Simulation summary

crystal	symmetry	case	method	remark	result	experimental value
Ca3MgF8	Cmmm	(010) plane strained biaxially by -3%	HSE06@PBE	-	calculated bandgap 8.78 eV	-
TiPtCuAl3	Amm2	-	PBEsol	-	D(E) averaged from about 0.2 eV below to about 0.2 eV above E_F 0.468 states/eV per atom	-
3C-SiC	F-43m	-	r2SCAN	-	calculated direct band gap 5.079 eV	smallest direct gap = 6.0 eV (cubic, 300 K)
dilithium oxide	Fm-3m	(111) plane strained biaxially by -1%	r2SCAN	-	mean atomic volume 7.8 A^3/atom	unstrained Li2O (Fm-3m): volume = 8.19 Å³/atom (diffraction)
ordered Ga0.5Al0.5N	P3m1	+4.5% shear, axes [0001] and [1-100]	PBEsol	-	calculated bandgap 2.54 eV	-
hexagonal-diamond germanium	P6_3/mmc	uniaxial strain ∥ [11-20]: +1%, transverse dimensions constant	revPBE	-	calculated bandgap 0.00 eV	-
gallium monoarsenide	F-43m	using the GaP cell parameters	PBEsol	without LO-TO splitting	ω_max(Γ) 304 1/cm	unstrained GaAs (F-43m): highest zone-centre phonon = 267.5 cm⁻¹ (zone-centre TO phonon)
ordered Sn0.25Si0.75	P-4m2	+0.75% axial strain in the [110] direction	PBE	-	total energy per atom referenced to zero strain 0.374 meV/atom; uniaxial stress σ (positive in tension) 0.683 GPa	-